Computed values

KNaLiNiO2 (space group #119)
functional: PBEsol+SOC
largest spin moment on one atom: 0.731 μB
largest orbital moment on one atom, in size: 0.206 μB

eldfellite (NaFeS2O8)
functional: LDA
remark: not the ground state
largest spin moment on one atom: 4.143 μB

Sr2CoNbO6 (space group Fm-3m), neutral Sr vacancy, 40-atom cell
functional: PBEsol
largest spin moment on one atom: 0.373 μB

gadolinium orthoniobate (GdNbO4) (space group #88), (0 0 1)-oriented surface, slab thickness = 8.3 Å
functional: N12
largest spin moment on one atom: 6.751 μB

Rb2VCl3F (space group Immm)
functional: AM05
remark: not the ground state
largest spin moment on one atom: 2.745 μB

MoGaO4 (space group #109)
functional: LDA
remark: doubtful: the moment doesn't fit the electron count, so bands are partly filled on this k-mesh
largest spin moment on one atom: 0.456 μB

Ca2V3O8 (space group #12)
functional: HSE06
largest spin moment on one atom: 0.851 μB

lambda-manganese(IV) oxide
functional: r2SCAN+rVV10
remark: not the ground state
largest spin moment on one atom: 2.699 μB
measured: MnO2 (rutile, P42/mnm): ordered moment 2.34 μB (for Mn, neutron scattering)

CaMnF6 (space group #12), (1 0 0)-oriented surface, slab thickness = 11.7 Å
functional: PBEsol
largest spin moment on one atom: 2.476 μB

Cs2IrOCl5 (space group #63), (0 0 1)-oriented surface, slab thickness = 17.3 Å
functional: HISS
largest spin moment on one atom: 0.899 μB

Ba2UMnO6 (space group #225)
functional: r2SCAN
largest spin moment on one atom: 4.385 μB

Sr2TaRuO6 (space group Fm-3m)
functional: HSE06
largest spin moment on one atom: 0.824 μB